- tetragonal PbTiO3 (P4mm), +0.75% shear strain between [001] and [100]: hybrid DFT (HSE06) calculated bandgap 3.06 eV
- HfBa2S2Se2 (I4/mmm, tetragonal), (001) biaxial strain, ε∥ = +2.4%, ε⊥ = 0: DD-r²SCANH calculated bandgap 1.87 eV
- W2Ru3Ag3 (Amm2): optB86b-vdW calculated bandgap 0.00 eV
- Ag6TeO6 (R-3): DFT (PBEsol) (remark: doubtful: the gap is so narrow that the bands may be crossed or inverted) calculated bandgap 0.12 eV
- Cu3As (Pm-3m): DFT (PBEsol) calculated bandgap 0.69 eV
- In3ZnLaBa (P3m1, trigonal): hybrid DFT (HSE06) calculated bandgap 0.00 eV
- Ba3S2Te (P-3m1, trigonal): DFT (PBEsol) calculated bandgap 1.39 eV
- Se (C2221): HSEsol calculated bandgap 2.06 eV [expt.: Se (P3121): band gap = 1.74 eV]
- SnBaSc2O6 (R3, rhombohedral): DFT-LDA calculated bandgap 2.73 eV
- ZnHgMg2Se4 (P3m1, trigonal): DFT (PBEsol) calculated bandgap 0.58 eV
- brownmillerite Sr2In2O5 (Ima2), +2% uniaxial strain along [001]: HISS calculated bandgap 3.05 eV
- PtLaSb (P3m1, trigonal): hybrid DFT (HSE06) calculated bandgap 0.00 eV
- Mo3S5Te (Cm): DD-PBE0 calculated bandgap 1.09 eV
- Al3Ga2InAs6 (P3m1, trigonal): HISS calculated bandgap 1.71 eV
- GeSSe (P2_1/m, monoclinic): LDA (VWN) calculated bandgap 0.00 eV
- fcc copper, under biaxial strain of +1.5% in the (110) plane: r²SCAN+D3(BJ) calculated bandgap 0.00 eV [expt.: unstrained Cu (Fm-3m): band gap = 0 eV (a metal, no gap)]
- ZnMg2Te3 (Cc, monoclinic): hybrid DFT (HSE06) calculated bandgap 2.85 eV
- SnPSe (Immm, orthorhombic): DFT (PBEsol) calculated bandgap 0.00 eV
- TiHfSi (P-62m, hexagonal): r²SCAN+SOC calculated bandgap 0.00 eV
- ordered CdS0.75Te0.25 (Cm, monoclinic), uniaxial strain ε = -0.5% along [100]: DFT-LDA calculated bandgap 0.26 eV
- Al2InAs3 (P3m1, trigonal): hybrid DFT (HSE06) calculated bandgap 1.67 eV
- CdHgZn2Se4 (P3m1), +2.25% shear strain between [11-20] and [1-100]: HLE17 calculated bandgap 0.93 eV
- HgTi8 (I4/mmm, tetragonal): HSE12s calculated bandgap 0.00 eV
- GaZrSc (I4mm, tetragonal), constrained to the ScZrAl lattice: HSE12 calculated bandgap 0.00 eV
- Cs2LaBiTe4 (P2/m): hybrid DFT (HSE06) calculated bandgap 2.09 eV
- CdMg3O4 (R-3m): hybrid DFT (HSE06) calculated bandgap 3.97 eV
- SrAl2O4 (C2), +1.5% biaxial strain in the (010) plane: rev-vdW-DF2 calculated bandgap 4.05 eV [expt.: unstrained SrAl2O4 (P21): band gap = 6.5 eV]
- ordered Hg0.5Zn0.5Te (I-42d, tetragonal), under 3 GPa: DFT (PBEsol) calculated bandgap 0.34 eV
- AlYF6 (Fm-3m, cubic), under biaxial strain of +3% in the (001) plane: HISS calculated bandgap 10.36 eV
- RhFe3 (Pm-3m, cubic): LDA+SOC (remark: not the ground state) calculated bandgap 0.00 eV
- PbPdYLi (F-43m, cubic), constrained to the LiYPdSn lattice: DFT-LDA calculated bandgap 0.44 eV
- TiPbSe3 (P4mm, tetragonal): hybrid DFT (HSE06) calculated bandgap 0.73 eV